DFT results

Ba2OSi2Y2 (space group I4/mmm); PBEsol; volume 26 Å³/atom
BCo6Ge2 (space group P-62m); PBEsol; volume 10 Å³/atom
PbPd2Sc2 (space group P4/mbm), (110) biaxial strain, ε = +1.5%; PET-OMAD-S (machine-learned potential); volume 19 Å³/atom
Cd3Mg3S2Se4 (space group P3m1), -3% uniaxial strain along [11-20]; PBEsol; volume 26 Å³/atom
Kr (space group P63/mmc); r²SCAN+D3(BJ); volume 46 Å³/atom
C4H4GaI3N2 (space group P-1), (010) biaxial strain, ε = -1.2%; r²SCAN+D3(BJ); volume 19 Å³/atom; vs experimental value: unstrained C4H4GaI3N2 (P-1): volume = 19.56 Å³/atom (123 K, diffraction)
C3Mo4 (space group R-3m); OFR2; volume 11 Å³/atom
Al4CoRh2 (space group P4/mmm); PBEsol; volume 14 Å³/atom
As3BiGa5N (space group R3m); PET-OMat-S (machine-learned potential); volume 23 Å³/atom
AgSe (space group I4/m), +2.4% uniaxial strain parallel to [001]; PBEsol; volume 24 Å³/atom
COSe (space group R3m), (10-10) biaxial strain, ε = +1.5%; r²SCAN+D3(BJ); volume 24 Å³/atom
Co3Mo3Pt2 (space group Pmm2); PBEsol; volume 13 Å³/atom
ScNi2TaO6 (space group R3); HSE06; volume 11 Å³/atom
InPt2 (space group P63/mmc), under 15 GPa pressure; HSE06; volume 16 Å³/atom
CHf2In2 (space group R-3m), (0001) biaxial strain, ε = +1.5%; PET-OMat-S (machine-learned potential); volume 20 Å³/atom
Fe3V (space group I4/mmm); N12 (remark: doubtful); volume 11 Å³/atom
Li2O4U (space group I4/mmm); SevenNet-0 (machine-learned potential); volume 14 Å³/atom; vs experimental value: Li2O4U (Pnma): volume = 11.73 Å³/atom (diffraction)
Cd2Pb2S2SeTe (space group Amm2); PET-OMat-S (machine-learned potential); volume 33 Å³/atom
InPd2Pt3 (space group Fddd), (001) biaxial strain, ε = -3%; PET-OMAD-S (machine-learned potential); volume 15 Å³/atom
AgIn4Ta5 (space group P4/mmm), under 8 GPa pressure; PET-OMAD-S (machine-learned potential); volume 18 Å³/atom
Ag3La2Pt3 (space group Amm2), (001) biaxial strain, ε = +3.6%; PBEsol; volume 20 Å³/atom
ordered Si0.5Ge0.5 (space group P-4m2); MS2; volume 21 Å³/atom
As4Ba3Cu2Mg2 (space group P-3m1), +2% uniaxial strain parallel to [11-20]; PBEsol; volume 25 Å³/atom
NbPd2 (space group Immm), (001) biaxial strain, ε = -1.2%; PBEsol; volume 15 Å³/atom